## C6H8N2O2 (P2_1/c), at 1 GPa
r2SCAN+D3(BJ) results
average volume per atom: 8.0 A^3/atom
measured: C6H8N2O2 (P21/c) at ambient pressure: volume 9.31 Å³/atom (293 K, diffraction)

## CF-type Al2CaO4, -1.5% biaxial strain parallel to (001)
rigid-ion Morse (force field) results
average volume per atom: 9.2 A^3/atom
measured: unstrained Al2CaO4 (P21/c): volume 12.76 Å³/atom (diffraction)